Computed values

Q: What does r2SCAN give for perovskite CdTiO3 [Pnma] (-1.6% uniaxial strain along [001])?
A: The lattice constant a is 5.472 Å, the lattice constant b is 7.669 Å, the lattice constant c is 5.237 Å, the density is 6.294 g/cm³, the mean distance to the nearest neighbour is 2.022 Å and the shortest distance from Ti to its first shell of neighbours is 1.961 Å.
In the lab, CdTiO3 (Pnma) shows a = 5.422, b = 7.62, c = 5.307 Å (295 K, neutron powder diffraction, on the paper's own axes). In the lab, unstrained CdTiO3 (orthorhombic, Pnma) shows a density of 6.5 g/cm³ (298 K).

Q: What does r2SCAN give for delta′-NbN [P63/mmc]?
A: The lattice constant a is 2.970 Å, the lattice constant c is 5.581 Å, the density is 8.330 g/cm³, the mean distance to the nearest neighbour is 2.211 Å, the shortest distance from N to its first shell of neighbours is 2.211 Å and the longest distance from N to its first shell of neighbours is 2.211 Å.
As measured, it has a = 2.967, c = 5.538 Å (diffraction). As measured, NbN (B1 (NaCl), Fm-3m) has a density of 8.43 g/cm³.

Q: What does r2SCAN give for Ti2PdNi3Al2 [P3m1]?
A: The lattice constant a is 4.040 Å, the lattice constant c is 7.787 Å, the density is 6.520 g/cm³, the mean distance to the nearest neighbour is 2.442 Å, the shortest distance from Pd to its first shell of neighbours is 2.496 Å and the longest distance from Pd to its first shell of neighbours is 2.741 Å.

Task: estimate the r2SCAN+rVV10 result for Sn2ZrS3Te3 [P3m1].
Answer: lattice constant a 3.863 Å, lattice constant c 19.15 Å, density 5.418 g/cm³, mean distance to the nearest neighbour 2.738 Å, shortest distance from Sn to its first shell of neighbours 2.631 Å and longest distance from Sn to its first shell of neighbours 2.899 Å